Pb3MgNb2O9 [C2/m] by HSE06 -> computed direct gap E_g^dir 3.47 eV; vs experiment: Pb3MgNb2O9 (alloy, Pm-3m): band gap = 3.41 eV (spectroscopic ellipsometry)
Sr(N3)2 [Fddd] by HSE06 -> computed direct gap E_g^dir 5.00 eV
orthorhombic LuTeI [Cmcm] by r2SCAN+rVV10 -> computed direct gap E_g^dir 1.73 eV
hexagonal KScO2 [P63/mmc] by HSE06 -> computed direct gap E_g^dir 6.03 eV
monoclinic SrPb(TeO3)2 [Pm] by HSE06 -> computed direct gap E_g^dir 2.83 eV
orthorhombic ZnGeAsP [Pmc21] by HSE06 -> computed direct gap E_g^dir 0.98 eV, ρ 4.72 g/cc, energy above the convex hull of competing phases 15 meV atom⁻¹
rhombohedral MgAl3ZrN5 [R3m] by r2SCAN -> computed direct gap E_g^dir 2.33 eV
trigonal Zn(BrO3)2 [P3] by HSE06 -> computed direct gap E_g^dir 5.40 eV
BePO2N [Cc] by HSE06 -> computed direct gap E_g^dir 8.29 eV
monoclinic ThTi2O6 [C2/c] by HSE06 -> computed direct gap E_g^dir 5.06 eV
trigonal MgGa2Br8 [P-3] by HSE06 -> computed direct gap E_g^dir 3.90 eV
cubic InP [F-43m] by HSE06 -> computed direct gap E_g^dir 1.42 eV; vs experiment: band gap = 1.42 eV (zincblende)